Task: estimate the PBE result for Ba2PdO3 (space group #71).
Answer: density 6.660 g cm⁻³, mean nearest-neighbor separation 2.269 angstrom, cell length a 3.872 angstrom, unit-cell parameter b 4.134 angstrom, lattice parameter c 13.37 angstrom and avg. NN distance at the Ba site (7 neighbors) 2.784 angstrom
Experimentally, Ba2PdO3 (Immm) has a = 3.836, b = 4.08, c = 13.335 Å (powder X-ray diffraction, on the paper's own axes).

Q: What does PBEsol give for Cd3SnSe3Te (space group P3m1)?
A: The density is 5.440 g cm⁻³, the mean nearest-neighbor separation is 2.705 angstrom, the cell length a is 4.325 angstrom, the lattice parameter c is 15.46 angstrom and the avg. NN distance at the Sn site (4 neighbors) is 3.019 angstrom.

Task: estimate the WC result for ordered HgTe0.5S0.5 (space group #123) (pressurized to 1 GPa).
Answer: volume per atom 24.0 Å^3/atom

Task: estimate the LDA (VWN) result for WMoS2Se2 (space group #187) (+1.5% axial strain in the [1-100] direction).
Answer: directionally averaged hole effective mass (harmonic mean) 0.725 m0

Q: What does PBE give for TaNb2P3 (space group Amm2)?
A: The DOS near EF (about ±0.2 eV) is 0.207 states/eV per atom.

Task: estimate the PBEsol result for YGaN2 (space group P3m1).
Answer: elastic constant C33 180.2 GPa, elastic constant C44 29.88 GPa, Voigt-Reuss-Hill Poisson ratio ν_VRH 0.368, longitudinal sound velocity vl (polycrystalline) 5.798 km s⁻¹, S-wave velocity of the polycrystalline material 2.650 km s⁻¹ and Debye temperature from elastic constants 363.8 K

Q: What does PBEsol give for cubic strontium hafnium oxide (space group #221)?
A: The volume per atom is 13.8 Å^3/atom.

Q: What does PBEsol give for wurtzite GaAs (space group P63mc) (+2% biaxial strain in the (10-10) plane)?
A: The strain energy Es is 8.215 meV atom⁻¹ and the mean in-plane stress σ∥ (positive = tensile) is 2.820 GPa.